Computed values

When Pb$_2$HfTiO$_6$ (lead hafnium titanium oxide) (P4/mmm) is calculated with DFT-PBE (remark: without LO-TO splitting), the ω$_{max}$(Γ) is 715 1/cm. When NbTaLuLaO$_8$ (P2) is calculated with DFT (r2SCAN), the ΔH$_f$ is -3.50 eV atom⁻¹. When YScO$_3$ (yttrium scandium oxide) (R$\bar{3}$c) is calculated with DFT-PBEsol, the ΔH$_f$ is -3.57 eV atom⁻¹. When inverse spinel Ga$_2$MgO$_4$ (Imma) (-1.6% uniaxial strain along [010]) is calculated with GFN1-xTB (tight binding), the mean atomic volume is 10.5 A^3/atom. When HfZrO4 (P21) (+3.6% biaxial strain in the (010) plane) is calculated with GLLB-SC, the computed electronic band gap is 6.90 eV. We ran DFT (r2SCAN) on simple cubic Bi (Pm$\bar{3}$m) (started as P21/m) and found that its mean atomic volume is 34.4 A^3/atom. When Bi (R-3m) is measured, the volume is 35.39 Å³/atom (diffraction). We ran DFT (r2SCAN) on rock-salt ZnS (Fm-3m) and found that its ρ$_{calc}$ is 4.986 g/cc, its mean distance to the closest neighbouring atom is 2.532 Å, its length of lattice vector a is 5.063 Å and its mean S-site bond distance (CN = 6) is 2.532 Å. Experiment gives ZnS (wurtzite, P63mc) a density of 4.1 g/cm³ (synthetic). When YPb$_3$ intermetallic (Pm$\bar{3}$m) is calculated with PET-OMat-S (machine-learned potential) (remark: without LO-TO splitting), the ω$_{max}$(Γ) is 111 1/cm. We ran DFT (LDA) on rock-salt TaC (Fm$\bar{3}$m) and found that its mean atomic volume is 10.7 A^3/atom. Experimentally, TaC (Fm-3m) has a volume of 11.04 Å³/atom (diffraction). When WC-type NbN (P$\bar{6}$m2) is calculated with PET-OMat-S (machine-learned potential), the mean atomic volume is 11.1 A^3/atom. When NbN (P-6m2) is measured, the volume is 10.44 Å³/atom (diffraction). We ran DFT-PBEsol on LiGaHf$_2$O$_6$ (lithium gallium hafnium oxide) (P4/mmm) (on the lattice of LiGaTi2O6) and found that its computed electronic band gap is 0.00 eV. We ran CHGNet 0.3.0+D3(BJ) (machine-learned potential) on α-AlLiO$_2$ (remark: without LO-TO splitting) and found that its ω$_{max}$(Γ) is 645 1/cm. When Fe7Co (Im-3m) is calculated with DFT-PBE, the magnetization M is 2.29 Bohr magnetons per atom. We ran DFT (r2SCAN) on GaP (gallium phosphide) (R$\bar{3}$m) (-1% biaxial strain in the (11-20) plane) and found that its mean atomic volume is 20.1 A^3/atom. When unstrained GaP (F-43m) is measured, the volume is 20.24 Å³/atom (diffraction). When InAu$_2$Sb$_3$ (indium gold antimonide) (P3m1) (at 1.5 GPa) is calculated with DFT (r2SCAN), the length of lattice vector a is 4.470 Å, the unit-cell parameter c is 10.40 Å, the ρ$_{calc}$ is 8.062 g/cc, the mean distance to the closest neighbouring atom is 2.670 Å and the mean Au-site bond distance (CN = 4) is 2.654 Å. When NbRuCo (Imma) is calculated with PET-OMat-S (machine-learned potential), the bulk elastic modulus is 232 GPa. When Ru (Fm-3m) is calculated with DFT (r2SCAN), the mean atomic volume is 13.6 A^3/atom. In the lab, Ru (P63/mmc) shows a volume of 13.57 Å³/atom (diffraction). When BiInGe$_2$P$_4$ (I$\bar{4}$) is calculated with PET-OMat-S (machine-learned potential), the ΔH$_f$ is 0.14 eV atom⁻¹. When CaV2O6 (Fm-3m) is calculated with SevenNet-0 (machine-learned potential), the polycrystalline longitudinal sound velocity is 9.087 km/s, the S-wave velocity of the polycrystalline material is 4.917 km/s and the Debye temperature from elastic constants is 717.5 K. When LiFeN (lithium iron nitride) (P6$_3$mc) is calculated with DFT-PBE, the lowest zone-centre optic mode frequency (negative when imaginary) is 61.79 1/cm. When CsLaAu$_4$O$_8$ (cesium lanthanum gold oxide) (I$\bar{4}$) is calculated with DFT-PBEsol, the ΔH$_f$ is -1.05 eV atom⁻¹. We ran PET-OMAD-S (machine-learned potential) on Ge$_2$Sc$_2$S$_2$Te$_3$ (Cm) (at 1.5 GPa) and found that its mean atomic volume is 24.2 A^3/atom. When Zn$_2$SSe (P$\bar{4}$m2) (+1% biaxial strain in the (001) plane) is calculated with DFT-PBE (remark: without LO-TO splitting), the ω$_{max}$(Γ) is 266 1/cm. We ran DFT-PBE on SnZn$_2$SiO$_6$ (R3) and found that its ΔH$_f$ is -1.68 eV atom⁻¹.